DFT results

According to PBEsol, a (001) film of FeS2 (about 8 Å thick, with Te for the outermost S) (remark: doubtful: the gap is so narrow that the bands may be crossed or inverted) has a calculated lowest direct bandgap of 0.093 eV.
At the HSE06+D3(BJ)-ATM level, the (110) surface of chalcopyrite NaPN2 (I-42d) (8.8 Å film) shows a calculated lowest direct bandgap of 4.351 eV.
According to r2SCAN+rVV10, a two-dimensional crystal of antimony tritelluride (No. 166) (layer count 3) has a calculated lowest direct bandgap of 0.306 eV.
At the HSE06@PBE level, a (10-10)-oriented surface of 2H-aluminium nitride (5.4 Å slab) shows a calculated lowest direct bandgap of 3.856 eV. As measured, bulk AlN (2H, P63mc) has a band gap of 6.2 eV (direct).
At the HSE06@PBE level, a two-dimensional crystal of bismuth telluride chloride (No. 186) (layer count 3) (remark: doubtful: the step to a band edge, which was taken from another method's bands, may not hold here) shows a calculated lowest direct bandgap of 1.055 eV. As measured, BiTeCl (P63mc) has a band gap of 0.77 eV (an absorption edge that doping may raise slightly, at 5 K, by infrared transmission, on thin flakes).
At the SCAN level, a (110)-oriented surface of tiemannite (mercuric selenide) (17.4 Å slab) shows a calculated lowest direct bandgap of 0.203 eV. Experimentally, bulk HgSe (F-43m) has a band gap of 0.0 eV (zero-gap material).
At the HSE06 level, a two-dimensional crystal of GeBi2Te4 (No. 160) (1-layer-thick film) (remark: doubtful: the step to a band edge, which was taken from another method's bands, may not hold here) shows a calculated lowest direct bandgap of 0.884 eV. Experimentally, bulk GeBi2Te4 (R-3m) has a band gap of 0.2 eV.
According to PBE0@PBE, a (11-20)-oriented surface of InAl2BP4 (No. 156) (9.4 Å slab) has a calculated lowest direct bandgap of 2.388 eV.